hybrid DFT (HSE06) predicts that trigonal ordered Ge$_{0.25}$Si$_{0.75}$O$_2$ in P3$_2$21, trigonal has a calculated least direct gap of 6.99 eV, a calculated band gap with spin-orbit coupling of 6.94 eV, a density of 2.97 g/cm³ and an energy above competing phases of 16 meV/atom.
r2SCAN+rVV10 gives the (10-10) surface of Y3InN2 in P63/mmc a surface energy of 1.28 J/m².
DFT (r2SCAN) gives Ru2Si3 in Pbcn a calculated band gap of 0.66 eV. Experimentally, Ru2Si3 (Pbcn) has a band gap of 0.7 eV (orthorhombic, resistivity vs temperature).
DFT (r2SCAN) predicts that tetragonal Sb1 Y1 Zr1 in I4/mmm, tetragonal has a volume of 25.4 Å³ per atom.
DFT (r2SCAN) predicts that the (210) surface of Y2In in Pnma has a surface energy of 0.99 J/m².
r2SCAN+rVV10 gives CsAsBr4 in C2/m an elongation of the equilibrium shape of 1.23, a flatness of the equilibrium shape of 1.33, a share of the equilibrium shape on its main form of face of 37 %, a mean surface energy of the equilibrium shape of 0.14 J/m², a formation energy of a 5 nm particle of -0.983 eV per atom and a sphericity of the equilibrium shape of 0.87.
DFT (r2SCAN) gives the (110) facet of orthorhombic B4 Co2 V1 in Immm, orthorhombic (nonmagnetic calculation) a surface energy of 2.71 J/m².
r2SCAN+rVV10 gives orthorhombic Ag2 S4 Sn1 Sr1 in I222, orthorhombic a binding energy of a hydrogen-like donor of 28.3 meV, an orbital radius of a hydrogen-like donor of 19.3 Å and a static permittivity that screens a point charge of 13.2.
DFT (r2SCAN) predicts that the (11$\bar{2}$0) facet of rhombohedral Al1 Co1 Fe6 in R$\bar{3}$m, rhombohedral has a surface energy of 2.40 J/m².
DFT (r2SCAN) gives tetragonal Ni2 Pr1 Si2 in I4/mmm, tetragonal a volume of 15.8 Å³ per atom. Measurements on it find a volume of 15.77 Å³/atom (diffraction).
DFT (r2SCAN) gives cubic K1 O3 U1 in Pm$\bar{3}$m, cubic a volume of 15.9 Å³ per atom.
r2SCAN+U gives orthorhombic Cu1 La1 O3 in Pnma, orthorhombic a magnetic moment of 0.00 μB per atom.
r2SCANh gives monoclinic As7 Ca8 F8 Mg8 O32 Se1 in C2, monoclinic a volume of 12.1 Å³ per atom.
DFT (r2SCAN) predicts that orthorhombic Al1 B3 Sc1 in Cmcm, orthorhombic has a bulk modulus of 189 GPa.
hybrid DFT (HSE06) predicts that orthorhombic ordered Mg$_{0.75}$Zn$_{0.25}$Se in Pmn2$_1$, orthorhombic has a calculated band gap of 3.39 eV.
r2SCAN+D4 predicts that orthorhombic Se5 Zr1 in Cmcm, orthorhombic has an elongation of the equilibrium shape of 1.38, a flatness of the equilibrium shape of 3.5, a share of the equilibrium shape on its main form of face of 58 %, a mean surface energy of the equilibrium shape of 0.24 J/m², a formation energy of a 5 nm particle of -0.723 eV per atom and a sphericity of the equilibrium shape of 0.68.